Crystal  Space group  System  Theory  Remark  Atomic volume [Å3/atom]  experiment
Cu2 S4 Si1 Zn1  Pmn2_1  +2.25% [001] uniaxial strain  AM05  -  17.9  unstrained Cu2 S4 Si1 Zn1 (Pmn21): volume 18.26 Å³/atom (296 K, diffraction)
K2 O1 Rb4 Te2  I4/mmm  -  GGA-PBEsol  -  35.3  -
InAsS  P21/m  -  r²SCAN  -  22.1  -
Mg5 Se3 Te3 Zn1  R3  -  LDA  -  28.5  -
In2GaPSb2  P3m1  -  r²SCAN+D3(BJ)-ATM  -  29.5  -
C1 Cu1 N1 S1  P6_3mc  +1% (10-10) biaxial strain  GGA-PBEsol  -  16.7  unstrained C1 Cu1 N1 S1 (Pbca): volume 16.53 Å³/atom (diffraction)
C1 Ta2  R-3m  -  LDA  -  13.5  C1 Ta2 (P-3m1): volume 13.77 Å³/atom (293 K, diffraction)
Bi2 Cu1 Ni1  P-3m1  -  GGA-PBEsol  -  19.8  -
ordered In0.375Ga0.625Sb  I-4m2  -  HSE  -  31.1  -
Co1 Fe1 Pt2  I-4m2  -  r²SCAN  not the ground state  13.7  -
Cu1 In3 Sb2 Te2  P-4m2  -2% [100] uniaxial strain  BEEF-vdW  -  34.5  -
Ca1 P1 Zn1  C2/m  -  r²SCAN  -  21.1  -
Ti2CSi  Imm2  -  PET-MAD-S 1.6 (machine-learned potential)  -  12.2  -
MgGa2S2Te2  C2  -  r²SCAN+rVV10  -  26.7  -
Cu1 Si2  Fm-3m  -  HSE  -  14.9  -
Cu2 Nb3  I4/mmm  at 4 GPa  r²SCAN+rVV10  -  15.2  -
Mg1 Pb4 S2 Se1 Te2  C2/m  -  LC-ωPBE+SOC  -  28.3  -
As1 Ga1 In3 P3  Cm  -  PET-MAD-S 1.6 (machine-learned potential)  -  24.9  -
SnPbGe4  Imm2  -  HSE  -  27.5  -
Ag3 In1 La2  Cm  -  r²SCAN+D3(BJ)  -  24.7  -
Zr2TiS3Se3  P3m1  -  r²SCAN+rVV10  -  23.1  -
As1 Bi2 P1 Sc4  P2/m  -  GGA-PBEsol  -  22.3  -
O6 Ti1 Y2 Zn1  R-3  -  HSE  -  11.6  -
Br1 Cl2 Rb3  P-3m1  -  HSE  -  38.7  -
Ba2Mn3As2O2  I-4m2  -  MACE-MPA-0 (machine-learned potential)  -  21.0  -
C2 N3 Nb4 Ta1  P-6m2  -  r²SCAN  -  11.1  -
Al1 La1 Zn1  Imm2  +1% (001) biaxial strain  r²SCAN+SOC  -  23.3  -
Ca1 P1 S1 Y1  R3m  -  GGA-PBEsol  -  22.4  -
Cs1 F5 Pb2  I4/mmm  -1.6% [100] uniaxial strain  WC  -  18.9  -
Ga1 Mg1 Ru1  Cmcm  -  r²SCAN  -  15.7  -
Au1 In1 Te4  C2/m  -1.5% (001) biaxial strain  HSE  -  30.6  -
chalcopyrite CdGeAs2  I-42d  -  vdW-DF3-opt1  -  25.4  -